PBE+D3(BJ) gives a nanosheet of MoTe₂ in P2₁/m, monoclinic (1 layer) a DOS near EF (about ±0.2 eV) of 0.257 states/eV per atom.
r2SCAN+rVV10 gives MgSc₂Ga₂ (100) in P4/mbm, tetragonal (10.8 Å film) a DOS near EF (about ±0.2 eV) of 0.823 states/eV per atom.
GGA-PBE gives the (110) surface of AuPt in P4/mmm (7.9 Å film) a DOS near EF (about ±0.2 eV) of 0.823 states/eV per atom.
GGA-PBE predicts that CoNiAsSb in P3m1 has a DOS near EF (about ±0.2 eV) of 0.630 states/eV per atom and a ⟨vF⟩ of 4.595 10⁵ m/s.
Measurements on FePt (P4/mmm) find an ordered moment of 2.8 μB (for Fe, by neutron diffraction, on a bulk sample). GGA-PBE predicts that fct FePt has a DOS near EF (about ±0.2 eV) of 0.624 states/eV per atom, a ⟨vF⟩ of 5.291 10⁵ m/s, a DOS spin polarization near EF of -35.65 % and a highest spin moment of any atom of 2.825 Bohr magnetons.
GGA-PBE gives NiAgCu4 in Cm a DOS near EF (about ±0.2 eV) of 0.419 states/eV per atom.
rev-vdW-DF2 gives Ag₃In (101̄0) in P3̄m1, trigonal (7.8 Å film) a DOS near EF (about ±0.2 eV) of 0.348 states/eV per atom.
optB86b-vdW gives InSb (010) in Pmmn, orthorhombic (6.1 Å film) a DOS near EF (about ±0.2 eV) of 0.704 states/eV per atom.
r²SCAN gives Nb₄Ta₂C₃ (110) in C2/m, monoclinic (9.2 Å film) a DOS near EF (about ±0.2 eV) of 0.528 states/eV per atom.
GGA-PBEsol gives the (110) surface of rock-salt ZrN in Fm-3m (6.5 Å film) a DOS near EF (about ±0.2 eV) of 0.487 states/eV per atom.
r²SCAN gives SnSi₄C₃Ge₂ (112̄0) in R3m, rhombohedral (5.3 Å film) a DOS near EF (about ±0.2 eV) of 0.198 states/eV per atom.
GGA-PBEsol gives Sc₂Al in P6₃/mmc, hexagonal a DOS near EF (about ±0.2 eV) of 1.311 states/eV per atom.
GGA-PBEsol predicts that TlGaPAs in P3m1 (remark: doubtful) has a DOS near EF (about ±0.2 eV) of 0.044 states/eV per atom.
GGA-PBEsol predicts that NbW (010) in Cmmm, orthorhombic (6.7 Å film) has a DOS near EF (about ±0.2 eV) of 0.968 states/eV per atom.
GGA-PBE gives the (10-10) surface of NiAs-type CrTe in P63/mmc (7.1 Å film) (remark: doubtful) a DOS near EF (about ±0.2 eV) of 0.313 states/eV per atom and a DOS spin polarization near EF of 75.97 %.
PW91 predicts that TiRu₂Cu (110) in P4/mmm, tetragonal (8.7 Å film) has a DOS near EF (about ±0.2 eV) of 1.139 states/eV per atom.
optB88-vdW gives the (100) surface of RuNbO4 in Cmmm (9.7 Å film) a DOS near EF (about ±0.2 eV) of 0.793 states/eV per atom.
GGA-PBEsol gives NbVCO (112̄0) in R3m, rhombohedral (6.1 Å film) a DOS near EF (about ±0.2 eV) of 0.606 states/eV per atom.
GGA-PBEsol gives γ-TiCu in P4/nmm a DOS near EF (about ±0.2 eV) of 0.623 states/eV per atom and a ⟨vF⟩ of 3.799 10⁵ m/s.
GGA-PBEsol predicts that a film with its surfaces parallel to the (0001) planes of La₃Sc (about 8 Å thick, with Lu for the outermost La) (remark: doubtful) has a DOS near EF (about ±0.2 eV) of 2.055 states/eV per atom.
GGA-PBE gives NiBi₂ (001) in C2/m, monoclinic (16.4 Å film) a DOS near EF (about ±0.2 eV) of 0.539 states/eV per atom.
GGA-PBEsol gives PtPdSi (100) in I4̄m2, tetragonal (8.1 Å film) (remark: doubtful) a DOS near EF (about ±0.2 eV) of 0.419 states/eV per atom.
GGA-PBEsol gives Hf₂RuNi in P4/mmm, tetragonal a DOS near EF (about ±0.2 eV) of 0.730 states/eV per atom.
GGA-PBE gives Fe₃Co (010) in Cmmm, orthorhombic (8.1 Å film) a DOS near EF (about ±0.2 eV) of 0.888 states/eV per atom, a DOS spin polarization near EF of -52.42 % and a highest spin moment of any atom of 2.744 Bohr magnetons.
DFT-LDA predicts that the (110) surface of CoNiGeSi in Pmm2 (8.9 Å film) has a DOS near EF (about ±0.2 eV) of 0.615 states/eV per atom.
GGA-PBEsol predicts that TiVO₄ in Cmmm, orthorhombic has a DOS near EF (about ±0.2 eV) of 0.486 states/eV per atom, a DOS spin polarization near EF of 99.56 % and a highest spin moment of any atom of 0.924 Bohr magnetons.
GGA-PBE predicts that CuAl₄ (001) in C2/m, monoclinic (5.9 Å film) has a DOS near EF (about ±0.2 eV) of 0.410 states/eV per atom.
PBE+D3 predicts that hexagonal diamond Sn in P63/mmc (remark: doubtful) has a DOS near EF (about ±0.2 eV) of 0.052 states/eV per atom.
GGA-PBEsol gives ordered MnSi₀.₅Ge₀.₅ (100) in P2₁, monoclinic (4.6 Å film) a DOS near EF (about ±0.2 eV) of 0.663 states/eV per atom, a DOS spin polarization near EF of -8.09 % and a highest spin moment of any atom of 2.701 Bohr magnetons.
GGA-PBEsol gives LuNiZnIn (110) in F4̄3m, cubic (4.6 Å film) (remark: doubtful) a DOS near EF (about ±0.2 eV) of 0.670 states/eV per atom.
revPBE gives HfWN₂ (112̄0) in P6̄m2, hexagonal (8.8 Å film) a DOS near EF (about ±0.2 eV) of 0.467 states/eV per atom.
GGA-PBE predicts that FeB-type TiSi (001) (4.9 Å film) has a DOS near EF (about ±0.2 eV) of 1.167 states/eV per atom.